DFT results

[DFT (r2SCAN)] Co₅Hf (space group F4̄3m): unit-cell parameter a = 6.691 Å, ρ = 10.49 g/cm3, average distance from each atom to its closest neighbor = 2.500 Å
[DFT (r2SCAN)] CoRuBa₂O₆ (space group Fm3̄m) (remark: doubtful): mean atomic volume = 13 A^3/atom
[SOGGA] Cd3HgS3Se (space group P4/mmm): computed VBM–CBM gap = 0.0 eV
[mTASK] ZnZrMg (space group P4/nmm): DOS near E_F (about ±0.2 eV) = 0.447 states/eV per atom
[PET-OMAD-S (machine-learned potential)] Hg₂Na₂AsP (space group P4̄m2): bulk modulus K = 44 GPa
[DFT-PBEsol] TaAu5 (space group Cmmm) (remark: without LO-TO splitting): highest phonon wavenumber at q = 0 (without LO–TO splitting) = 147 1/cm
[WC] ZrTiVN3 (space group P-3m1), P-3m1 order with 0% unlike pairs: DOS near E_F (about ±0.4 eV) = 0.576 states/eV per atom
[hybrid DFT (HSE06)] Pt₃CuRh (space group I4mm): computed VBM–CBM gap = 0.0 eV
[OFR2] VLiNaF₆ (space group P312) (remark: doubtful: it includes the strain energy of another functional's geometry): E_form = -2.9 eV per atom
[r2SCAN-L] L10 PtNi (space group P4/mmm), (100) plane strained biaxially by +2.4%: DOS near E_F (about ±0.2 eV) = 1.227 states/eV per atom, ⟨v_F⟩ = 3.530 10⁵ m/s, spin polarisation of the electronic states near the Fermi level = -61.99 %, largest single-site spin moment (m_max) = 0.810 μB, ΔE vs. the undeformed cell = 15.71 meV atom⁻¹, mean biaxial stress (tension positive) = 8.001 GPa [experimental value: unstrained Ni0.5Pt0.5 (alloy, Fm-3m): ordered moment 0.28 μB (for Ni, magnetic diffuse neutron scattering)]
[DFT (LDA)] ZrSSe (space group Pmn2₁): mean atomic volume = 23 A^3/atom
[MACE-MPA-0 (machine-learned potential)] Mn₆CrV₅ (space group Immm): mean atomic volume = 12 A^3/atom